Simulation summary

formula; symmetry; system; functional; remark; result; experiment
cubic SrPbFeBiO6; #216; -; HSE06; "not the ground state; doubtful"; energy of formation -1.47 eV/atom; -
orthorhombic W3TiSe4Te4; #25; -; HSEsol; -; calculated band gap 0.00 eV; -
orthorhombic K2BaCdBiSb; #24; -; r2SCAN; -; "hole mass (harmonic mean over directions) 1.628 m_e; shear modulus (Hill average) 7.56 GPa; Young's modulus (Hill average) 19.92 GPa; Poisson's ratio (Hill average) 0.317; longitudinal speed of sound in a polycrystal 2.503 km/s"; -
orthorhombic Ta3N5; -; +2.25% biaxial strain in the (010) plane; PBEsol; without LO-TO splitting; top optical phonon 864 cm-1; Ta3N5 (orthorhombic Ta3N5, Cmcm): highest zone-centre phonon 910 cm⁻¹ (film, 300 K, Raman spectroscopy)
orthorhombic Ti4Cd; #69; -; PET-MAD-S 1.6 (machine-learned potential); -; volume 17.9 Å³/atom; -
LiCu3SSe; P3m1; -; HSE06; -; volume 21.6 Å³/atom; -
Y2Ag2Te; P-6m2; on the lattice of Y2Cu2Te; HSEsol; -; lowest optical phonon at the zone centre (negative if imaginary) -86.86 cm⁻¹; -
cubic TiNbVW; #216; at 3 GPa; HSE06; -; volume 15.5 Å³/atom; -